DFT results

formula, symmetry, case, theory, remark, result, observed
chalcopyrite CuGaS2, I-42d, -, revTPSS, -, lattice constant a 5.333 Å; lattice constant c 10.549 Å, "a = 5.35 Å (chalcopyrite, 300 K)"
RhGa3, P42/mnm, -, RPBE, -, lattice constant a 6.598 Å; lattice constant c 6.745 Å, "a = 6.481, c = 6.527 Å (powder XRD)"
NaCl-type lutetium mononitride, -, -, PBE0, -, volume 13.5 Å³ per atom, volume = 13.53 Å³/atom (diffraction)
LaNi, Cmcm, on the r2SCAN structure, RPA, -, formation energy -0.22 eV per atom, formation enthalpy = -49.6 kJ/mol (CrB type)
hcp Ru, P63/mmc, -, r2SCAN+D3, -, bulk modulus 351 GPa, bulk modulus = 321 GPa
L12 YPt3, -, -, r2SCANh, -, formation energy -1.11 eV per atom, "formation enthalpy = -348 kJ/mol (give or take 0.021, by direct synthesis calorimetry)"
zinc-blende ZnSe, F-43m, -, HSEsol, "of the electrons alone, at long wavelengths", refractive index 2.48; birefringence 0.000, refractive index = 2.66 (wavelength given as 500-600 nm)
cotunnite (PbCl2), Pnma, -, B3LYP, -, volume 30.3 Å³ per atom, volume = 25.91 Å³/atom (diffraction)
CsCl-type IrAl, -, -, optB86b-vdW, -, lattice constant a 3.003 Å, a = 2.983 Å (powder)
nickel(II) orthosilicate spinel, -, -, HSEsol, in its own antiferromagnetic order, magnetic moment 0.00 μB per atom, -
L12 CoPt3, -, -, AM05, -, magnetic moment 0.70 μB per atom, saturation moment per atom = 0.61 μB
olivine-type Mg2GeSe4, -, on the r2SCAN structure, DD-r2SCANH with spin-orbit coupling, -, calculated least direct gap 2.87 eV, "band gap = 2.02 eV (orthorhombic, single crystal)"
rock salt lanthanum monotelluride, -, -, vdW-DF3-opt2, -, volume 33.3 Å³ per atom, volume = 33.11 Å³/atom (diffraction)
tetragonal zircon bismuth orthovanadate, -, -, r2SCAN+rVV10, -, cohesive energy 5.30 eV per atom, -
rutile manganese difluoride, "P42/mnm, tetragonal", -, AM05, without LO-TO splitting, highest zone-center phonon 442 cm⁻¹, highest zone-centre phonon = 476 cm⁻¹ (polarized Raman scattering at room temperature)
alpha-strontium metasilicate, "C2/c, monoclinic", -, BLYP, -, formation energy -3.13 eV per atom, "formation enthalpy = -1633.9 kJ/mol, or -3.3868 eV/atom (298 K)"
h-YMO, "P63cm, hexagonal", -, DFT-HSE06, -, volume 12.3 Å³ per atom, volume = 12.49 Å³/atom (diffraction)
Cu3CdTi4O12, "Im-3, cubic", -, HSE06+D3, -, volume 9.8 Å³ per atom, volume = 10.09 Å³/atom (diffraction)
C15 ZrZn2, -, -, HSEsol, -, volume 16.4 Å³ per atom, volume = 16.86 Å³/atom (diffraction)
chalcopyrite copper indium disulfide, -, -, DFT-r2SCAN, -, longitudinal speed of sound 4.77 km/s; transverse speed of sound 2.41 km/s; Debye temperature 287 K, "Debye temperature = 273 K (calorimetric, low-temperature heat capacity)"
Bi6Cu3S10I, "Pnma, orthorhombic", -, DFT-HSE06, -, lattice constant a 17.622 Å; lattice constant b 4.003 Å; lattice constant c 27.500 Å, "a = 17.476, b = 4.008, c = 27.391 Å (296 K, diffraction, on the paper's own axes)"
Re2P, "Pnma, orthorhombic", -, optB88-vdW, -, formation energy -0.23 eV per atom, -
CsYHgSe3, Cmcm, on the r2SCAN+rVV10 structure, DFT-HSE06, -, calculated band gap 2.36 eV, "band gap = 2.54 eV (single crystal, (001) face, single-crystal optical absorption)"
cubic SrTiO3, Pm-3m, -, BLYP, -, isotropic shear modulus 103 GPa; isotropic Young's modulus 254 GPa; isotropic Poisson's ratio 0.238; elastic constant C11 290 GPa; elastic constant C12 96.7 GPa; elastic constant C13 96.7 GPa, "shear modulus = 117 GPa (perovskite, isotropic aggregate), Young's modulus = 285 GPa, Poisson's ratio = 0.226 (perovskite, cubic, 298 K, Hill average of single-crystal constants, ultrasonic pulse), C11 = 322 GPa (cubic perovskite, resonant ultrasound spectroscopy), C12 = 102.5 GPa (single crystal, 293 K, ultrasonic)"
Hg3Se2Br2, "C2/m, monoclinic", on the r2SCAN+rVV10 structure, evGW0, -, calculated least direct gap 2.98 eV, band gap = 2.22 eV (direct)
pyrochlore La2Hf2O7, Fd-3m, -, r2SCAN+rVV10, -, volume 14.1 Å³ per atom, -
B2 cobalt monoaluminide, -, -, r2SCAN+D4, -, formation energy -0.56 eV per atom, formation enthalpy = -110 kJ/mol (thermochemical measurement)
ZnSc2S4 thiospinel, -, on the r2SCAN structure, evGW0, -, calculated band gap 2.31 eV, "band gap = 2.07 eV (powder, diffuse reflectance)"
Pb3Bi(PO4)3, "Cc, monoclinic", -, revPBE+D3, it relaxed far from the starting structure, formation energy -1.86 eV per atom, -
Pb5Ge3O11 (PGO), "P3, trigonal", -, DFT-PBE, -, elastic constant C33 64.7 GPa; elastic constant C44 16.6 GPa; elastic constant C66 18.3 GPa, "C33 = 94.2 GPa (298 K, ultrasonic), C44 = 22.3 GPa (298 K, ultrasonic), C66 = 21.1 GPa (298 K, ultrasonic)"
zircon-type yttrium orthoarsenate, "I41/amd, tetragonal", on the r2SCAN structure, "r2SCAN with independent particles and HSE06's gap, where absorption reaches 1 per μm", -, calculated optical gap 6.49 eV, -
gadolinium orthoaluminate perovskite, -, -, PBE0, -, static dielectric constant 18.7, "static permittivity = 18.4 (ceramic, at 10 GHz)"